First-principles data

## AuBa2P (space group Fm-3m, #225), (111) biaxial strain, ε = -0.75%
DFT-r2SCAN results
volume per atom: 30 Å³/atom

## A15 V3Au (space group Pm-3n)
DFT-r2SCAN results
crystallographic density Dx: 10.25 g/cc
mean nearest-neighbour distance: 2.491 Å
lattice constant a: 4.840 Å
mean V-site bond distance (CN = 14): 2.812 Å
experiment: a = 4.883 Å (A15)

## CdSiCl6 (space group R-3, #148)
DFT-PBEsol results
remark: without LO-TO splitting
highest phonon wavenumber at q = 0 (without LO–TO splitting): 377 cm⁻¹

## Hf2SiB6 (space group P6/mmm, #191)
DFT-HSE06 results
DOS near EF (about ±0.2 eV): 0.159 states/eV per atom
GH: 170.8 GPa
polycrystalline Young's modulus (Hill): 398.5 GPa
C11: 458.9 GPa
C12: 131.0 GPa
C13: 79.01 GPa

## V2WC2 (space group R-3m, #166)
DFT-HSE06 results
lowest optical phonon frequency at Γ (imaginary shown as negative): 156.3 cm⁻¹

## Cs3RbCu2P2 (space group Pm)
DFT-HSE06 results
calculated band-gap energy: 1.5 eV

## Nb2MoZn (space group P4/mmm), -2.25% uniaxial strain along [110]
PET-OMat-S (machine-learned potential) results
volume per atom: 17 Å³/atom

## ZnAg2SnTe4 (space group I-42m)
MACE-MPA-0 (machine-learned potential) results
GH: 10.53 GPa
polycrystalline Young's modulus (Hill): 28.75 GPa
C11: 41.60 GPa
C12: 31.45 GPa
C13: 31.61 GPa
C33: 47.79 GPa

## Ga2Al2PAs3 (space group Fmm2), -0.75% biaxial strain in the (001) plane
DFT-PBEsol results
volume per atom: 22 Å³/atom

## SnAlAgTe2S2 (space group C2, #5)
MACE-MPA-0+D3(BJ) (machine-learned potential) results
volume per atom: 28 Å³/atom

## Zn4Be2S5Se (space group P3m1, #156)
DFT-PBEsol results
volume per atom: 18 Å³/atom

## In2Te (space group P-3m1, #164)
DFT-r2SCAN results
lowest optical phonon frequency at Γ (imaginary shown as negative): 68.24 cm⁻¹

## GaIn5AsP3Sb2 (space group P1, #1)
DFT-r2SCAN results
remark: doubtful: the gap is so narrow that the bands may be inverted
reciprocal of the direction-averaged inverse hole effective mass: 0.069 m0

## RbLi2F3 (space group Immm)
DFT-HSE06 results
E_form: -2.9 eV/atom

## C40 titanium disilicide
rSCAN results
volume per atom: 14 Å³/atom
experiment: TiSi2 (Fddd): volume = 14.14 Å³/atom (diffraction)

## CaGe (space group Cmcm, #63), in the CaSn lattice
DFT-PBEsol results
mean nearest-neighbour distance: 3.000 Å
mean Ge-site bond distance (CN = 9): 3.179 Å

## HfAl2N2 (space group C2/m, #12)
rev-vdW-DF2 results
calculated band-gap energy: 0.0 eV

## Co2MoW (space group Cmmm, #65)
MACE-MPA-0 (machine-learned potential) results
E_form: 0.1 eV/atom

## Sn5SiP6 (space group Cm)
r2SCAN+D3(BJ) results
average distance from Si to its 4 nearest neighbors: 2.370 Å
average distance from Sn to its 4 nearest neighbors: 2.596 Å

## AlSrO3 (space group Pm-3m, #221), +4.5% shear deformation between [110] and [001]
DFT-r2SCAN results
DOS near EF (about ±0.2 eV): 0.710 states/eV per atom
energy difference ΔE with respect to the unstrained lattice: 5.418 meV atom⁻¹
shear stress: 3.684 GPa

## ZnCdGeS4 (space group I-4, #82)
DFT-r2SCAN results
reciprocal of the direction-averaged inverse hole effective mass: 0.551 m0

## AgNi3Co2 (space group P4/mmm, #123)
DFT-PBEsol results
E_form: 0.1 eV/atom

## alpha-diplatinum silicide
RPA@PBEsol results
remark: doubtful: it includes the strain energy of another functional's geometry
E_form: -0.7 eV/atom
experiment: formation enthalpy = -213 kJ/mol (298 K)

## InAlZr2 (space group I4/mmm, #139), in the Zr2ZnIn lattice
DFT-HSE06 results
calculated band-gap energy: 0.0 eV

## InGa2AlSb4 (space group I-4), +3% uniaxial strain along [110], other dimensions held
DFT-PBEsol results
remark: without LO-TO splitting
highest phonon wavenumber at q = 0 (without LO–TO splitting): 287 cm⁻¹

## BiVNbTi (space group I4/mmm, #139)
PET-OMAD-S (machine-learned potential) results
lowest optical phonon frequency at Γ (imaginary shown as negative): 60.93 cm⁻¹

## V2CrFe (space group C2)
DFT-HSE06 results
DOS near EF (about ±0.4 eV): 0.464 states/eV per atom

## Rh2O3(II)-type indium oxide, (010) biaxial strain, ε = -1.5%
DFT-r2SCAN results
volume per atom: 12 Å³/atom
experiment: unstrained In2O3 (R-3c): volume = 12.61 Å³/atom (diffraction)

## LaSnSiSb (space group Pmmm)
TM results
volume per atom: 24 Å³/atom

## MgZn2Al2O6 (space group R3m)
SevenNet-l3i5 (machine-learned potential) results
C44: 50.21 GPa
Voigt-Reuss-Hill Poisson ratio ν_VRH: 0.351
vL (polycrystal): 7.381 km s⁻¹
isotropic aggregate VS: 3.532 km s⁻¹
Debye temperature (elastic): 534.0 K

## PbCd2O4 (space group C2/m, #12)
DFT-PBEsol results
volume per atom: 14 Å³/atom

## InScN2 (space group R-3m, #166), (0001) biaxial strain, ε = -1.5%
DFT-r2SCAN results
calculated band-gap energy: 1.3 eV